1. NbVN2 (P3m1), (11-20) surface, 6.1 Å film: DFT-PBE (remark: doubtful: the gap is so narrow that the bands may be crossed or inverted) calculated bandgap energy 0.04 eV
2. Mo1 Ru3 (#225): DFT-PBE calculated bandgap energy 0.00 eV
3. Ag1 Cl1 Li3 P1(11-20) surface (#160), 10.6 Å thin film: HSE06@PBE calculated bandgap energy 2.29 eV
4. MgHgZnTe3 (P3m1): HSE06@PBE calculated bandgap energy 1.25 eV
5. O4 Si1 Sn1(100) surface (#31), 9.0 Å thin film: RPBE calculated bandgap energy 0.21 eV
6. CdZnS2 (P3m1), (11-20) surface, 7.9 Å film: DFT-PBE calculated bandgap energy 2.07 eV
7. rutile HfO<sub>2</sub>(110) surface, 3.5 Å thin film: DFT-PBE calculated bandgap energy 0.00 eV; vs experiment: bulk HfO2 (monoclinic, P21/c): band gap = 5.8 eV
8. InGaSe2 (C2/m), sheet, 4 layers: HSE06@PBE calculated bandgap energy 1.50 eV
9. Li2 Mg1 Tl1(110) surface (#225), 7.1 Å thin film: optB86b-vdW calculated bandgap energy 0.00 eV
10. columbite TiO<sub>2</sub>(001) surface, 7.3 Å thin film: DFT-HSE06 calculated bandgap energy 3.63 eV; vs experiment: TiO2 (Pbcn): band gap = 3.18 eV (powder, nanostructure, valence-loss EELS and UV-VIS diffuse reflectance)
11. P2 Sr1 Zn2 (#12): PBEsol+U calculated bandgap energy 0.81 eV; vs experiment: P2 Sr1 Zn2 (P-3m1): optical gap = 1.7 eV (an indirect gap, at an unstated temperature, from a diffuse-reflectance Tauc plot, on a powder)
12. K2Sb2HfS6 (P-3): B3LYP+D3(BJ) calculated bandgap energy 2.97 eV
13. Bi1 Na1 S2(11-20) surface (#166), 12.0 Å thin film: DFT-HSE06 calculated bandgap energy 2.36 eV; vs experiment: Bi1 Na1 S2 (alloy, Fm-3m): band gap = 1.4 eV (nanostructure, optical absorption)
14. InSb3Se3Te3, sheet: HSEsol calculated bandgap energy 0.87 eV
15. F1 O2 Rb1 S1(001) surface (#11), 6.8 Å thin film: PBE0@PBE calculated bandgap energy 6.86 eV
16. Na1 P1 Sn1 (#186): HSE06@PBE calculated bandgap energy 1.11 eV; vs experiment: band gap = 0.95 eV (powder, diffuse reflectance)
17. P1 S3 Zn1 (#12), nanosheet, 1L: HSE06@PBE calculated bandgap energy 3.38 eV; vs experiment: bulk P1 S3 Zn1 (C2/m): band gap = 3.4 eV
18. Rh3Si2, (0001) film, about 10 Å thick: rSCAN calculated bandgap energy 0.00 eV
19. zinc-blende InP (F-43m), (110) surface, 6.3 Å film: HSE06@PBE calculated bandgap energy 1.28 eV; vs experiment: bulk InP (sphalerite, F-43m): band gap = 1.3 eV
20. In1 N3 Sc2, slab cut parallel to the (001) plane, thickness ≈ 10 Å, indexed as {110} in the underlying cubic cell, Al substituted for the outermost Sc: DFT-HSE06 calculated bandgap energy 0.97 eV
21. Mo1 O2 S2 W1, nanosheet: DFT-HSE06 calculated bandgap energy 1.89 eV
22. CsKF2 (P4/mmm), (110) surface, 5.8 Å film: HSE06@PBE calculated bandgap energy 6.16 eV
23. Ge2 S1 Se3 Sn2, nanosheet: PBE0@PBE calculated bandgap energy 1.89 eV
24. Ca1 Mg2 Sb2(0001) surface (#164), 15.2 Å thin film: HSE06@PBE calculated bandgap energy 1.89 eV